DFT results

CsSnCl3 (I4/mcm)
functional: MACE-MPA-0 (machine-learned potential)
remark: without LO-TO splitting
highest Γ-point phonon frequency: 280 cm⁻¹

Zn2ZrN2 (P-3m1), lattice parameters set to Mg2ZrN2 values
functional: r2SCAN
calculated band gap: 0.0 eV

Hf4Sn2Bi3Sb3 (Fmm2)
functional: r2SCAN
ρ_calc: 10.77 g/cm³
⟨d_NN⟩: 2.994 angstrom
a-axis lattice constant: 8.265 angstrom
lattice parameter b: 8.268 angstrom
lattice constant c: 17.54 angstrom
average distance from Sb to its 5 nearest neighbors: 3.071 angstrom

NiAg5 (Cmmm), +1.5% (001) biaxial strain
functional: TM
DOS within ~0.2 eV of E_F: 0.382 states/eV per atom

GaBr2I (P-1), at 2 GPa
functional: HSE06+D3
calculated direct gap E_g,dir: 3.784 eV

Cu2HgBr2ClI (P1)
functional: HSE06
volume per atom: 29 Å^3/atom

NaBaNb2O6 (P4/mmm)
functional: HSE06
remark: without LO-TO splitting
highest Γ-point phonon frequency: 739 cm⁻¹

CaAu2SiSTe3 (Cm)
functional: r2SCAN+D3(BJ)-ATM
remark: without LO-TO splitting
highest Γ-point phonon frequency: 521 cm⁻¹

cubic Cs2AgBiBr6, P = 4 GPa
functional: HSE06@PBE
calculated direct gap E_g,dir: 3.232 eV
experiment: Cs2AgBiBr6 (Fm-3m): smallest direct gap = 2.5 eV (film, optical absorption)

Cd2Zn3S2Se3 (R3m)
functional: r2SCAN+D4
remark: doubtful
static k value: 9

BaCaBiBr (R-3m)
functional: PBEsol
static k value: 11

La7GaO12 (P1)
functional: PBEsol
ρ_calc: 6.516 g/cm³
⟨d_NN⟩: 2.218 angstrom
a-axis lattice constant: 5.900 angstrom
lattice parameter b: 5.929 angstrom
lattice constant c: 8.999 angstrom
average distance from La to its 6 nearest neighbors: 2.448 angstrom

NaOsF6 (R-3m)
functional: r2SCAN+D3(BJ)
m_e*: 5.08 m₀

NbV2Si (Ama2)
functional: AM05
calculated band gap: 0.0 eV

K2RhO2F (P-3m1)
functional: PBEsol
Hill-averaged shear modulus G_H: 55.30 GPa
E_VRH: 139.1 GPa
elastic stiffness coefficient c11: 194.5 GPa
elastic stiffness coefficient c12: 52.77 GPa
elastic stiffness coefficient c13: 54.94 GPa

SrCaS2 (R-3m)
functional: AM05
calculated band gap: 2.3 eV

SnSi2Ge3 (I-4m2)
functional: GFN1-xTB (tight binding)
elastic stiffness coefficient c44: 35.72 GPa
isotropic Poisson ratio (VRH): 0.311
Vickers hardness predicted by an empirical model: 4.761 GPa
isotropic aggregate V_P: 5.099 km/s
transverse sound velocity v_t of the polycrystalline aggregate: 2.668 km/s
Debye characteristic temperature from elastic data: 305.8 K

Pd2AgZn (Fm-3m), P = 12 GPa
functional: r2SCAN
softest optical mode frequency at q = 0 (negative if unstable): 167.6 cm⁻¹

ZrV2O4 (Imma), on the lattice of TiV2O4
functional: HSE06
calculated direct gap E_g,dir: 2.119 eV
maximum local spin moment: 2.276 μ_B

LiPd2Au9 (P-3m1)
functional: TM
volume per atom: 16 Å^3/atom

Cs3TeO4F (P-43m), (111) in-plane biaxial strain of +3%, no out-of-plane cell relaxation
functional: HSE06
calculated band gap: 5.0 eV

GaAlBAs3 (P3m1)
functional: r2SCAN
calculated band gap: 0.5 eV

BeCd5Se2Te4 (P3m1)
functional: HSE06
calculated direct gap E_g,dir: 1.108 eV

V2Mo (Fmmm)
functional: optB86b-vdW
DOS within ~0.2 eV of E_F: 1.133 states/eV per atom
Fermi-surface average of v_F: 4.407 10⁵ m/s

Lu3O4Br (P4/mmm)
functional: rMS-RPBEl
formation enthalpy: -3.0 eV/atom

NaAlH4 (Cmcm)
functional: r2SCAN
remark: doubtful
directionally averaged hole effective mass (harmonic mean): 1.538 m₀

ZnSiGeO5 (C2/c)
functional: AK13
remark: doubtful
directionally averaged hole effective mass (harmonic mean): 3.042 m₀

Li4BaP2 (R-3m)
functional: mBJ
m_e*: 0.54 m₀

Hf4CN3 (Cmmm)
functional: LDA+SOC
DOS within ~0.2 eV of E_F: 0.272 states/eV per atom

MgZnCd2Te2Se2 (Cm)
functional: LAK
remark: doubtful: it includes the strain energy of another functional's geometry
mixing enthalpy with respect to Cm MgZnCd2Te4 and Cm MgZnCd2Se4: 31.91 meV/atom

Ba2PbSrO4 (P4/mmm)
functional: LDA
formation enthalpy: -2.7 eV/atom

K2CdSnS3Se (Cm)
functional: r2SCAN+D3(BJ)
remark: doubtful: it includes the strain energy of another functional's geometry
formation enthalpy: -1.0 eV/atom